Li3Sb (Fm-3m), (110) surface, 9.2 Å film by DFT (PBE) => ionization energy 3.7 eV; vs measured: Li3Sb (α, Na3As type, P63/mmc): ionisation energy = 3.9 eV (photoemissive threshold)
(0001)-oriented α-quartz germanium(IV) oxide surface (P3<sub>2</sub>21), film thickness 5.7 Å by DFT (PBE) (remark: doubtful: it includes the strain energy of another functional's geometry) => surface energy 1.7 J/m2
hexagonal trisodium bismuthide (P6<sub>3</sub>/mmc), neutral native Na interstitial, supercell size: 24 atoms by revPBE => theoretical gap between filled and empty levels 0.000 eV
3C-carborundum by DFT-LDA => volume 10 Å³/atom; vs measured: volume = 10.35 Å³/atom (diffraction)
Ti5CN4 (Immm), (010) surface, 6.4 Å film by DFT (r2SCAN) => density of states within about 0.2 eV of the Fermi level 0.359 states/eV per atom
TaNbO<sub>5</sub> (Pm) by B3LYP => theoretical widest gap near the Fermi level 3.404 eV, theoretical gap between filled and empty levels 3.404 eV
BiSb<sub>3</sub>SeTe<sub>5</sub> (Cm), neutral Sb monovacancy (site 3 of 3), supercell size: 30 atoms by PBE+D3(BJ) => mean outward shift of the defect site's first shell of neighbours -0.094 Å, largest shift of a host atom 0.175 Å
(11-20)-oriented ordered In<sub>0.5</sub>Al<sub>0.5</sub>Sb surface (R3m), film thickness 4.5 Å by DFT (PBEsol) => electron affinity 3.8 eV